Computed values

tungsten phosphide WP₂ in Cmc2₁, under biaxial strain of -2% in the (100) plane; DFT-PBEsol (remark: without LO-TO splitting); highest phonon wavenumber at q = 0 (without LO–TO splitting): 568 cm-1 [expt.: unstrained WP2 (Cmc21): highest zone-centre phonon 550 cm⁻¹ (single crystal, Raman scattering)]
TaV2Mo5 in I4/mmm; PET-OMat-S (machine-learned potential) (remark: without LO-TO splitting); highest phonon wavenumber at q = 0 (without LO–TO splitting): 270 cm-1
scandium selenide Sc₂Se in P4/nmm, in the Sc₂S lattice; HSE03 (remark: without LO-TO splitting); highest phonon wavenumber at q = 0 (without LO–TO splitting): 278 cm-1
HRhTe₂ in Pmn2₁; rVV10 (remark: without LO-TO splitting); highest phonon wavenumber at q = 0 (without LO–TO splitting): 1876 cm-1
barium iridium oxide BaIr₂O₆ in P3̄1m; MACE-MPA-0 (machine-learned potential) (remark: without LO-TO splitting); highest phonon wavenumber at q = 0 (without LO–TO splitting): 570 cm-1
intermetallic CoNiCuGa₂ in P3m1; hybrid DFT (HSE06) (remark: without LO-TO splitting); highest phonon wavenumber at q = 0 (without LO–TO splitting): 285 cm-1
intermetallic ScAuPtZn in F4̄3m; DFT (LDA) (remark: without LO-TO splitting); highest phonon wavenumber at q = 0 (without LO–TO splitting): 245 cm-1
GaAl2NP2 in Imm2; DFT-PBEsol (remark: without LO-TO splitting); highest phonon wavenumber at q = 0 (without LO–TO splitting): 694 cm-1
gold aluminum sulfide AuAlS₂ in R3̄m; MACE-MPA-0+D3(BJ) (machine-learned potential) (remark: without LO-TO splitting); highest phonon wavenumber at q = 0 (without LO–TO splitting): 437 cm-1
InGaB₂As₄ in Amm2; PET-MAD-S 1.6 (machine-learned potential) (remark: without LO-TO splitting); highest phonon wavenumber at q = 0 (without LO–TO splitting): 602 cm-1
lithium aluminum cobalt oxide Li₂AlCoO₄ in P2/m; DFT-PBEsol (remark: without LO-TO splitting); highest phonon wavenumber at q = 0 (without LO–TO splitting): 651 cm-1
A15 Fe, under biaxial strain of +2.4% in the (001) plane; MACE-MPA-0 (machine-learned potential) (remark: without LO-TO splitting); highest phonon wavenumber at q = 0 (without LO–TO splitting): 281 cm-1
Nb₄SiC₂Sb in P6̄m2; SevenNet-l3i5 (machine-learned potential) (remark: without LO-TO splitting); highest phonon wavenumber at q = 0 (without LO–TO splitting): 540 cm-1
intermetallic Nb₂MoAu in Fm3̄m; hybrid DFT (HSE06) (remark: without LO-TO splitting); highest phonon wavenumber at q = 0 (without LO–TO splitting): 212 cm-1
Sc2Pt4Cu2B in I4/mmm; SevenNet-0 (machine-learned potential) (remark: without LO-TO splitting); highest phonon wavenumber at q = 0 (without LO–TO splitting): 449 cm-1
lithium cadmium nitride Li₄CdN₂ in R3̄m; DFT-PBEsol (remark: without LO-TO splitting); highest phonon wavenumber at q = 0 (without LO–TO splitting): 628 cm-1
Ag₃H₂F in Immm, under 1.5 GPa pressure; MACE-MPA-0 (machine-learned potential) (remark: without LO-TO splitting); highest phonon wavenumber at q = 0 (without LO–TO splitting): 743 cm-1
RbLiWO4 in I-4, -1.2% uniaxial strain along [001]; DFT (r2SCAN) (remark: without LO-TO splitting); highest phonon wavenumber at q = 0 (without LO–TO splitting): 962 cm-1
LuMgNO in P4/mmm, under biaxial strain of +2% in the (110) plane; DFT-PBEsol (remark: without LO-TO splitting); highest phonon wavenumber at q = 0 (without LO–TO splitting): 484 cm-1
BaAu2GaGe in I-4m2, -2.25% biaxial strain in the (110) plane; SevenNet-0 (machine-learned potential) (remark: without LO-TO splitting); highest phonon wavenumber at q = 0 (without LO–TO splitting): 150 cm-1
Mg2Hg2S3Se in P3m1, on the lattice of Mg2Cd2S3Se; DFT (r2SCAN) (remark: without LO-TO splitting); highest phonon wavenumber at q = 0 (without LO–TO splitting): 364 cm-1
lead tin telluride Pb₃SnTe₄ in C2/m; AM05 (remark: without LO-TO splitting); highest phonon wavenumber at q = 0 (without LO–TO splitting): 107 cm-1 [expt.: Sn0.25Pb0.75Te (alloy, Fm-3m): highest zone-centre phonon 35.7 cm⁻¹ (film, 300 K, infrared reflectivity)]
GaB₂As₂Sb in P3m1; DFT (r2SCAN) (remark: without LO-TO splitting); highest phonon wavenumber at q = 0 (without LO–TO splitting): 658 cm-1
gold vanadium selenide Au₃VSe₄ in P4̄3m, under biaxial strain of -0.75% in the (110) plane; PET-MAD-S 1.6 (machine-learned potential) (remark: without LO-TO splitting); highest phonon wavenumber at q = 0 (without LO–TO splitting): 278 cm-1
MgSbSe2I in C2/m, +1.6% uniaxial strain along [100]; DFT (r2SCAN) (remark: without LO-TO splitting); highest phonon wavenumber at q = 0 (without LO–TO splitting): 261 cm-1
Cd₂GeTe₄ in I4̄; optB88-vdW (remark: without LO-TO splitting); highest phonon wavenumber at q = 0 (without LO–TO splitting): 232 cm-1
tantalum vanadium carbide TaV₂C₂ in R3̄m; DFT (r2SCAN) (remark: without LO-TO splitting); highest phonon wavenumber at q = 0 (without LO–TO splitting): 637 cm-1
MnRh2Al3 in P4/mmm, -1.5% biaxial strain in the (001) plane; DFT-PBEsol (remark: without LO-TO splitting); highest phonon wavenumber at q = 0 (without LO–TO splitting): 408 cm-1
scandium aluminum gallium nitride Sc₂AlGaN₄ in C2/m, under biaxial strain of +2.4% in the (001) plane; DFT (r2SCAN) (remark: without LO-TO splitting); highest phonon wavenumber at q = 0 (without LO–TO splitting): 670 cm-1
ScLaPt2Al2 in P-3m1; rev-vdW-DF2 (remark: without LO-TO splitting); highest phonon wavenumber at q = 0 (without LO–TO splitting): 325 cm-1
copper zinc bromide Cu₂ZnBr₄ in P4̄2m, under 1.5 GPa pressure; AM05 (remark: without LO-TO splitting); highest phonon wavenumber at q = 0 (without LO–TO splitting): 223 cm-1
baddeleyite-type TaNO; PET-OMAD-S (machine-learned potential) (remark: without LO-TO splitting); highest phonon wavenumber at q = 0 (without LO–TO splitting): 809 cm-1 [expt.: highest zone-centre phonon 835 cm⁻¹ (powder, Raman at ambient conditions)]